Computed values

CaZn₃O₄ (Pmn2₁, No. 31) by r²SCAN => shear modulus 27 GPa, Young's modulus 75 GPa
Zn₂GeSe₄ (I4̄2m, No. 121) by r²SCAN => shear modulus 24 GPa, Young's modulus 60 GPa
Ca₆La₆ScGa₆Al₆Hf₆SbO₄₈ (P1, No. 1) by r²SCAN => shear modulus 68 GPa, Young's modulus 176 GPa
Cu₂ZnTiS₄ (I4̄, No. 82) by r²SCAN => shear modulus 25 GPa, Young's modulus 67 GPa
Y₅Zn₂Bi (I4/mcm, No. 140) by r²SCAN => shear modulus 32 GPa, Young's modulus 82 GPa
InBi2 (P-3m1) by DFT-LDA => shear modulus 17 GPa, Young's modulus 46 GPa
Rb₆GaP₂ (Ibam, No. 72) by r²SCAN => shear modulus 3 GPa, Young's modulus 9 GPa
NaLi₇Mg₄Cd₄Bi₈ (Cm, No. 8) by r2SCAN+rVV10 => shear modulus 21 GPa, Young's modulus 53 GPa
germanium monosulfide (Cmcm, No. 63) by r2SCAN+D4 => shear modulus 19 GPa, Young's modulus 46 GPa
VSi2 (Fddd) by r²SCAN => shear modulus 146 GPa, Young's modulus 346 GPa [experimental value: VSi2 (P6222): shear modulus = 142 GPa, Young's modulus = 342.6 GPa (single crystal, Hill average of measured single-crystal elastic constants)]
Al10As4S9 (P63) by r2SCAN+rVV10 => shear modulus 30 GPa, Young's modulus 72 GPa
PtAg₂H₂ (Cmcm, No. 63) by r2SCAN+rVV10 => shear modulus 16 GPa, Young's modulus 45 GPa
In2Sn2Bi (Cmcm) by r²SCAN => shear modulus 9 GPa, Young's modulus 24 GPa
Cs2CdGeTe4 (C2/c) by r2SCAN+rVV10 => shear modulus 5 GPa, Young's modulus 14 GPa
MgCdZnAs₂ (I4₁/acd, No. 142) by r2SCAN+rVV10 => shear modulus 24 GPa, Young's modulus 64 GPa
B₃ON₂F (Pnma, No. 62) by r2SCAN+rVV10 => shear modulus 34 GPa, Young's modulus 84 GPa